Task: estimate the DD-RSH-CAM+SOC result for NSbTe [P2$_{1}$/c].
Answer: computed energy band gap 1.09 eV

Task: estimate the DSH result for HfSnO4 [Pmn21].
Answer: computed energy band gap 3.46 eV

In experiments on unstrained PtS (P42/mmc), the band gap is 0.64 eV (thermal gap).
Task: estimate the GFN1-xTB (tight binding) result for PtS [P42/m] (-1.5% uniaxial strain along [110]).
Answer: computed energy band gap 0.17 eV

Q: What does HLE17 give for AsBeNa [P-6m2]?
A: The computed energy band gap is 1.24 eV.

Task: estimate the r2SCAN result for AlCa$_{3}$Ga$_{2}$NbO$_{14}$Si$_{2}$ [C2] (uniaxially strained by +1% along [100], zero transverse strain).
Answer: computed energy band gap 4.29 eV

Task: estimate the DSH result for AlCdCuS$_{3}$ [Cm] ((001) in-plane biaxial strain of +2%, no out-of-plane cell relaxation).
Answer: computed energy band gap 2.54 eV

Task: estimate the TM result for NaRb2TlF6 [R-3] (-0.75% biaxial strain in the (0001) plane).
Answer: computed energy band gap 3.87 eV

Q: What does SOGGA11-X give for AsCo$_{2}$O$_{2}$Sb [P2$_{1}$]?
A: The computed energy band gap is 3.78 eV.

Task: estimate the HSE06 result for Cd$_{3}$HgS$_{2}$Te$_{2}$ [P3m1] (uniaxial strain ∥ [0001]: +1%).
Answer: computed energy band gap 0.18 eV

Q: What does HSE06 give for CaCd$_{2}$LaSi$_{2}$ [Imm2]?
A: The computed energy band gap is 0.00 eV.

Experiment gives SnTiO3 (R-3) a band gap of 1.82 eV (powder, diffuse reflectance).
Q: What does CAM-B3LYP give for SnTiO3 [P21/m]?
A: The computed energy band gap is 6.20 eV.

Q: What does SCAN give for Al$_{2}$CoCu [Fm-3m]?
A: The computed energy band gap is 0.00 eV.

In the lab, In0.5Al0.5P (zincblende random alloy, F-43m) shows a smallest direct gap of 2.6 eV (film, low-temperature optical absorption).
Task: estimate the WC result for AlInP$_{2}$ [P3m1] (uniaxial strain ∥ [0001]: -1.5%).
Answer: computed energy band gap 1.43 eV

Q: What does HSE06+D3 give for CaPS$_{3}$ [R-3]?
A: The computed energy band gap is 3.90 eV.

Task: estimate the r2SCAN result for CaTi2O4-type magnesium aluminate (uniaxially strained by +1% along [001], zero transverse strain).
Answer: computed energy band gap 6.03 eV

Task: estimate the HSE06 result for Br$_{6}$In$_{2}$KY [R3].
Answer: computed energy band gap 4.22 eV

Measurements on Mg3V2O8 (Cmce) find an optical gap of 3.85 eV (fundamental absorption boundary, optical absorption).
Q: What does HSE06 give for Mg3V2O8 [Cmce]?
A: The computed energy band gap is 5.09 eV.

Q: What does HSE06 give for AgAlCuPt [F-43m]?
A: The computed energy band gap is 0.00 eV.

As measured, As2BaCd2 (P-3m1) at ambient pressure has a band gap of 0.73 eV (powder, photoluminescence).
Task: estimate the HSE06 result for CaAl2Si2-type As$_{2}$BaCd$_{2}$ (at 2 GPa).
Answer: computed energy band gap 1.08 eV

Q: What does SCAN0 give for BeCdGeS4 [I-4, no. 82]?
A: The computed energy band gap is 4.35 eV.

Task: estimate the vdW-DF2 result for AsGa$_{3}$N$_{2}$ [Imm2].
Answer: computed energy band gap 0.00 eV

Q: What does WC give for MgNb$_{2}$Ni$_{3}$ [P4/mmm] (constrained to the MgNb$_{2}$Ir$_{3}$ lattice)?
A: The computed energy band gap is 0.00 eV.

Task: estimate the rev-vdW-DF2 result for Y2Au2In [Cmmm].
Answer: computed energy band gap 0.00 eV

Task: estimate the HSE06 result for AgPd$_{2}$Sn [P4/mmm].
Answer: computed energy band gap 0.00 eV